Computed values

Crystal & Symmetry & Method & Volume [Å³ per atom] & expt. \\
\hline
Sc$_4$Si$_3$ & I-43d & r²SCAN+rVV10 & 19.5 & - \\
KMo2O5 & C2/m & r2SCAN meta-GGA & 12.7 & - \\
brannerite-type magnesium metavanadate & - & r²SCAN+rVV10 & 10.9 & volume 11.28 Å³/atom (diffraction) \\
Hf$_2$ThSe$_6$ & P-31m & r²SCAN+D4 & 28.4 & - \\